{"formula": "TiMnFePt", "sg": "F-43m", "xc": "rVV10", "electronic density of states near the Fermi level (within about 0.2 eV) [states/eV per atom]": 0.507, "average band velocity magnitude at E_F [10⁵ m/s]": 2.931, "spin polarisation of the electronic states near the Fermi level [%]": 45.57, "G_H [GPa]": 52.24, "VRH Young's modulus [GPa]": 142.4, "elastic stiffness coefficient c11 [GPa]": 208.2}
{"formula": "CuAu-ordered In0.5Ga0.5P", "xc": "SevenNet-l3i5 (machine-learned potential)", "elastic stiffness coefficient c44 [GPa]": 44.79, "Poisson's ratio ν_H in the Hill approximation": 0.248, "Vickers hardness (empirical model) [GPa]": 5.713, "longitudinal acoustic velocity (polycrystalline average) [km s⁻¹]": 5.097, "speed of sound (shear waves, polycrystal) [km s⁻¹]": 2.950, "Debye temperature (elastic) [K]": 340.2}
{"formula": "antifluorite Mg2C", "case": "-0.75% biaxial strain in the (001) plane", "xc": "r2SCAN", "remark": "doubtful", "CBM effective mass [mₑ]": 0.27}
{"formula": "β-RbCuC2", "xc": "PBEsol", "heat of formation [eV per atom]": 0.37}
{"formula": "Zr8Ir5RhFe2", "sg": "Cm", "xc": "PET-OMat-S (machine-learned potential)", "G_H [GPa]": 40.14, "VRH Young's modulus [GPa]": 110.5, "Poisson's ratio ν_H in the Hill approximation": 0.377, "longitudinal acoustic velocity (polycrystalline average) [km s⁻¹]": 4.301, "speed of sound (shear waves, polycrystal) [km s⁻¹]": 1.913, "Debye temperature (elastic) [K]": 245.1}
{"formula": "FeSnPb", "sg": "No. 46", "case": "spins ferromagnetic", "xc": "HSE06", "electronic density of states near the Fermi level (within about 0.4 eV) [states/eV per atom]": 0.376, "spin polarisation of the electronic states near the Fermi level [%]": -11.67, "largest local magnetic moment (spin contribution) [μB]": 3.088}
{"formula": "TaCu4Al3", "sg": "No. 123", "xc": "rSCAN", "theoretical band-gap energy [eV]": 0.00}
{"formula": "HfTiSSe3", "sg": "Pm", "case": "+4.5% shear strain between [010] and [100]", "xc": "N12-SX", "theoretical band-gap energy [eV]": 0.49}
{"formula": "AlGa4NP4", "sg": "P1", "case": "-1.6% biaxial strain in the (001) plane", "xc": "HSE06", "lattice parameter a [Å]": 5.173, "lattice constant b [Å]": 6.317, "unit-cell parameter c [Å]": 6.475, "volumetric mass density [g cm⁻³]": 4.161, "mean nearest-neighbour distance [Å]": 2.139, "d_min(P–first shell) [Å]": 2.318}
{"formula": "RbMnSb", "sg": "No. 129", "xc": "PBEsol", "largest local magnetic moment (spin contribution) [μB]": 3.769, "magnetocrystalline anisotropy energy (MAE, easy axis positive) [meV/atom]": 0.160, "uniaxial magnetocrystalline anisotropy constant K_u (positive for easy axis) [MJ/m³]": 0.859, "orbital part of the moment on the most strongly magnetic element [μB]": 0.046, "measured": "ordered moment = 4.22 μB (for Mn, at 9.9 K, by neutron diffraction)"}
{"formula": "URh2Si2", "sg": "No. 129", "xc": "LDA", "electronic density of states near the Fermi level (within about 0.2 eV) [states/eV per atom]": 1.675, "spin polarisation of the electronic states near the Fermi level [%]": 68.19, "largest local magnetic moment (spin contribution) [μB]": 0.973, "measured": "URh2Si2 (ThCr2Si2 type, I4/mmm): ordered moment = 2 μB (for U)"}
{"formula": "In2Al4AsPSb4", "sg": "No. 8", "xc": "r2SCAN", "cell volume per atom [Å³/atom]": 28.6}